DFT results

| compound | space group | system | functional | remark | result | lab value |
|---|---|---|---|---|---|---|
| tetragonal AgAuTi | I4mm | constrained to the ScAuAg lattice | DFT-PBEsol | - | density of states within about 0.2 eV of the Fermi energy 0.640 states/eV per atom; average band velocity magnitude at EF 2.252 10⁵ m/s; spin polarization near the Fermi level 39.76 %; elastic stiffness constant C11 102.1 GPa; elastic stiffness constant C12 111.4 GPa; elastic stiffness constant C13 65.57 GPa | - |
| tetragonal BiMnNO | P4/nmm | external pressure of 12 GPa | PBEsol+DMFT | - | largest persistent d-electron local moment in the paramagnet 3.152 μ_B; largest instantaneous d-electron local moment 3.425 μ_B | - |
| La3AgN3 | P4/mmm | - | DFT-HSE06 | - | density of states within about 0.2 eV of the Fermi energy 0.270 states/eV per atom; GH 64.95 GPa; polycrystalline Young's modulus (Hill) 164.4 GPa; elastic stiffness constant C11 198.6 GPa; elastic stiffness constant C12 83.06 GPa; elastic stiffness constant C13 62.84 GPa | - |
| triclinic C7H6N4Se3 | P-1 | - | DFT (LDA) | - | calculated minimum direct energy gap 1.565 eV | - |
| Ti6CoPd | Pm-3 | - | DFT (LDA) | - | formation energy from the elements -0.3 eV per atom | - |
| tetragonal Al9NiRu2Ta4 | P4mm | (001) in-plane biaxial strain of -3% | DFT (LDA) | - | density of states within about 0.4 eV of the Fermi energy 0.634 states/eV per atom | - |
| monoclinic Cu4PtRh3 | P2/m | - | PET-OMat-S (machine-learned potential) | - | atomic volume 13 Å^3/atom | - |
| cubic La3MgO | Pm-3m | uniaxially strained by +2% along [001] | WC | - | density of states within about 0.2 eV of the Fermi energy 0.793 states/eV per atom | - |
| trigonal Al5PtAgRh | P3m1 | - | DFT (LDA) | - | density of states within about 0.2 eV of the Fermi energy 0.217 states/eV per atom | - |
| AgHg2InSe4 | P1 | - | DFT-PBEsol | - | atomic volume 28 Å^3/atom | - |
| monoclinic HfPbSiO5 | C2/c | - | DFT-HSE06 | doubtful | effective mass of electrons 1.32 mₑ | - |
| orthorhombic Ni5PtPd2 | Cmmm | - | PBEsol+DMFT | - | largest persistent d-electron local moment in the paramagnet 0.506 μ_B; largest instantaneous d-electron local moment 1.057 μ_B; quasi-particle mass in units of the bare band mass 2.397 | - |
| rhombohedral BSiSbN4 | R3 | - | HSE06+BSE | - | lowest direct exciton binding energy 0.853 eV; first bright exciton energy EX 3.422 eV; refractive index at 589 nm including excitonic effects 2.074 | - |
| cubic strontium metasilicate | Pm-3m | -1.5% biaxial strain in (001), no Poisson relaxation | DFT-HSE06 | - | calculated VBM–CBM gap 5.2 eV | - |
| monoclinic PdY2Ge | P2_1/m | - | OFR2 | doubtful: it includes the strain energy of another functional's geometry | formation energy from the elements -0.9 eV per atom | - |
| triclinic C6H6Cl6FeO9Ru2 | P-1 | external pressure of 1 GPa | DD-RSH-CAM | - | calculated VBM–CBM gap 5.8 eV | - |
| triclinic VTaS5 | P-1 | - | DFT-PBEsol | - | density 5.089 g/cm^3; average nearest-neighbor distance 2.251 Å; a 5.548 Å; unit cell dimension b 6.806 Å; c lattice constant 7.503 Å; average first-shell bond length around the S site 2.313 Å | - |
| cubic platinum diselenide | Pa-3 | - | rev-vdW-DF2 | - | atomic volume 20 Å^3/atom | PtSe2 (P-3m1): volume = 20.18 Å³/atom (diffraction) |
| HfIrPd | Cmcm | - | r2SCAN+rVV10 | - | atomic volume 17 Å^3/atom | - |
| ZnHfN2 | I41/amd | - | DFT (LDA) | - | effective mass of electrons 0.38 mₑ | - |
| tetragonal copper germanide | I4/mmm | - | DFT-HSE06 | doubtful: it includes the strain energy of another functional's geometry | formation energy from the elements 0.0 eV per atom | - |
| rhombohedral CrTi3HfC5 | R3m | -2.25% biaxial strain in (0001), no Poisson relaxation | DFT (LDA) | - | density of states within about 0.2 eV of the Fermi energy 0.281 states/eV per atom | - |
| cubic BiDyBa2O6 | Fm-3m | external pressure of 8 GPa | DFT-PBEsol | - | atomic volume 15 Å^3/atom | BiDyBa2O6 (Fm-3m) at ambient pressure: volume = 15.81 Å³/atom (diffraction) |
| C7H10O5 | P1 | - | r2SCAN+rVV10 | - | formation energy from the elements -0.5 eV per atom | - |
| NiCr2SnO6 | R3 | -0.75% biaxial strain in the (11-20) plane | SevenNet-l3i5 (machine-learned potential) | - | ΔE vs. the undeformed cell 1.013 meV/atom; average in-plane stress (σxx + σyy)/2 (tensile > 0) -2.000 GPa | - |
| triclinic CdLi2SiTe4 | P1 | - | DFT-HSE06 | - | calculated VBM–CBM gap 1.6 eV | - |
| monoclinic GaBr2I | C2/m | - | r2SCAN+D3(BJ) | doubtful | hole effective mass mh* harmonically averaged over directions 8.593 mₑ | - |
| orthorhombic K2SiAsP | Ima2 | uniaxially strained by -2.4% along [001] | MACE-MPA-0 (machine-learned potential) | - | atomic volume 28 Å^3/atom | - |
| Mg4RhCu2Ag | R-3m | - | SevenNet-0 (machine-learned potential) | - | K0 77 GPa | - |
| CoNi5 | P4/mmm | +0.5% biaxial strain in the (001) plane | MEAM (force field) | - | atomic volume 11 Å^3/atom | - |
| C3H7SbO2 | P-1 | - | DD-PBE0 | - | calculated minimum direct energy gap 6.454 eV | - |
| trigonal Ga2AuPdZr2 | P-3m1 | ordered, space group P-3m1, 38% unlike pairs | PET-OMAD-S (machine-learned potential) | - | atomic volume 17 Å^3/atom | - |